Formula	Space group	System	Theory	Remark	Result	measured
monoclinic GaAlP<sub>2</sub>	Cm, monoclinic	-	DFT-PBEsol	-	frequency of the lowest Γ-point optical mode (negative values denote imaginary frequencies) 80.07 cm^-1; direction-averaged optical dielectric constant 9.419; n<sub>avg</sub> (long-wavelength limit, mean over directions) 3.069	-
trigonal Si<sub>4</sub>Se<sub>7</sub>S	P3m1, trigonal	-	r2SCAN+D4	-	average volume per atom 21.3 Å³ per atom	-
tetragonal Fe<sub>2</sub>CoGe	P4/mmm, tetragonal	-	DFT (LDA)	-	net magnetization 1.31 Bohr magnetons per atom	Fe2CoGe (F-43m): saturation moment per atom 1.35 μB (polycrystal, 5 K, SQUID magnetometry at 5 T)
orthorhombic Sr<sub>2</sub>OI<sub>2</sub>	Ibam, orthorhombic	-	HSEsol+SOC	-	calculated band gap 4.04 eV	-
tetragonal BaMgBiF	P4/nmm, tetragonal	+2% (001) biaxial strain, out-of-plane dimension fixed	DFT-r2SCAN	-	energy relative to the unstrained structure 6.506 meV/atom; mean in-plane stress σ<sub>∥</sub> (positive = tensile) 1.847 GPa	-
Au4In3GaO8	P-3m1	-	DFT-PBEsol	-	frequency of the lowest Γ-point optical mode (negative values denote imaginary frequencies) 19.28 cm^-1	-
YRhCoP2	I-4m2	-	MS-PBEl	not the ground state	calculated band gap 0.00 eV	-
tetragonal CsLiCdSe<sub>2</sub>	I-4m2, tetragonal	cell parameters taken from CsLiCdS<sub>2</sub>	RS-DDH	-	calculated band gap 3.12 eV	-
rhombohedral Pd<sub>2</sub>CuSn<sub>4</sub>	R-3m, rhombohedral	-	HISS	-	average volume per atom 20.6 Å³ per atom	-
cubic TaIrSn	F-43m, cubic	-	MS2	-	calculated band gap 0.97 eV	optical gap 2.4 eV (diffuse reflectance)
orthorhombic Sc<sub>4</sub>Bi<sub>2</sub>AsTe	Cmmm, orthorhombic	-	DFT-PBEsol	-	calculated band gap 0.00 eV	-
monoclinic K<sub>6</sub>Ag<sub>2</sub>IBr<sub>3</sub>	C2, monoclinic	-	DFT-PBEsol	-	average volume per atom 38.1 Å³ per atom	-
hexagonal TiVAlN	P-6m2, hexagonal	cell parameters taken from TiTaAlN	MS2	-	density of states within about 0.2 eV of the Fermi energy 0.691 states/eV per atom	-
orthorhombic Ba<sub>4</sub>Li<sub>3</sub>AgAs<sub>4</sub>	Imm2, orthorhombic	-	PET-OMat-S+D3(BJ) (machine-learned potential)	without LO-TO splitting	ω<sub>max</sub>(Γ) 377 cm^-1	-
tetragonal Ir<sub>10</sub>CoNi	I4/mmm, tetragonal	-	PET-OMat-S (machine-learned potential)	-	frequency of the lowest Γ-point optical mode (negative values denote imaginary frequencies) 77.25 cm^-1	-
hexagonal palladium silicide	-	-	DFT-HSE06	-	density of states within about 0.2 eV of the Fermi energy 0.157 states/eV per atom	-
tetragonal Pd<sub>3</sub>Cu	I4/mmm, tetragonal	-	MGGAC	-	mean Fermi velocity ⟨v<sub>F</sub>⟩ 2.448 10⁵ m/s	-
orthorhombic Ti<sub>4</sub>Bi<sub>2</sub>Sb<sub>5</sub>As	Amm2, orthorhombic	biaxially strained by +2.4% in the (010) plane	DFT-HSE06	-	calculated band gap 0.00 eV	-
orthorhombic CaSnO<sub>3</sub> (calcium stannate)	Imma, orthorhombic	-	DFT-r2SCAN	-	ΔE<sub>f</sub> -2.47 eV/atom	-
tetragonal WPtNi<sub>2</sub>	I-4m2, tetragonal	-	DFT-HSE06	-	frequency of the lowest Γ-point optical mode (negative values denote imaginary frequencies) 146.5 cm^-1	-
W3MoGeSi7	P4mm	-	vdW-DF3-opt2	-	density of states within about 0.4 eV of the Fermi energy 0.135 states/eV per atom	-
Hg7S2Se2Te3	R3m	-	PET-OMat-S+D3(BJ) (machine-learned potential)	-	frequency of the lowest Γ-point optical mode (negative values denote imaginary frequencies) 11.49 cm^-1	-
K2ThCl4IBr	Cm	-	r2SCAN+rVV10+SOC	doubtful	reciprocal of the direction-averaged inverse hole effective mass 4.437 m0	-
cubic Ga<sub>3</sub>AlSb<sub>4</sub>	P-43m, cubic	8 GPa	PBEsol+D3(BJ)	-	average volume per atom 25.3 Å³ per atom	-
rhombohedral GaSF	R3m, rhombohedral	8 GPa	DFT (LDA)	-	calculated E<sub>g</sub> (direct) 3.420 eV	-
hexagonal TaRuCo	P6<sub>3</sub>/mmc, hexagonal	ε_[0001] = +1.5%, uniaxial	MACE-MPA-0 (machine-learned potential)	-	energy relative to the unstrained structure 3.407 meV/atom; uniaxial stress (+ tensile, − compressive) 5.090 GPa	-
corundum-type titanium(III) oxide	-	-	DFT-PBEsol	-	density of states within about 0.4 eV of the Fermi energy 0.583 states/eV per atom; maximum phonon frequency at Γ (simulation cell) 540.5 cm^-1	-
monoclinic Ba<sub>6</sub>Te<sub>2</sub>S<sub>3</sub>Se	C2, monoclinic	-	MS0	doubtful: it includes the strain energy of another functional's geometry	ΔE<sub>f</sub> -2.18 eV/atom	-
L12 TaRh3	Pm-3m	-2.4% uniaxial strain along [001]	r2SCAN+rVV10	-	density of states within about 0.2 eV of the Fermi energy 0.480 states/eV per atom; mean Fermi velocity ⟨v<sub>F</sub>⟩ 5.628 10⁵ m/s; energy relative to the unstrained structure 8.960 meV/atom; uniaxial stress (+ tensile, − compressive) -8.131 GPa	-
tetragonal BiSbOS<sub>2</sub>	P4/nmm, tetragonal	-	DFT (LDA)	without LO-TO splitting	ω<sub>max</sub>(Γ) 484 cm^-1	-
tetragonal Sr<sub>4</sub>ZnO<sub>5</sub>	I4/mmm, tetragonal	-	PBEsol+D3(BJ)	doubtful	reciprocal of the direction-averaged inverse hole effective mass 1.659 m0	-
monoclinic MgZnSe<sub>2</sub>	Cm, monoclinic	-	PET-OMat-S (machine-learned potential)	-	Voigt–Reuss–Hill shear modulus 20.69 GPa; Young's modulus (Voigt–Reuss–Hill average) 54.50 GPa; maximum phonon frequency at Γ (simulation cell) 291.4 cm^-1; Poisson's ratio ν<sub>H</sub> in the Hill approximation 0.317; longitudinal sound velocity v<sub>l</sub> (polycrystalline) 4.359 km/s; transverse sound velocity v<sub>t</sub> of the polycrystalline aggregate 2.255 km/s	-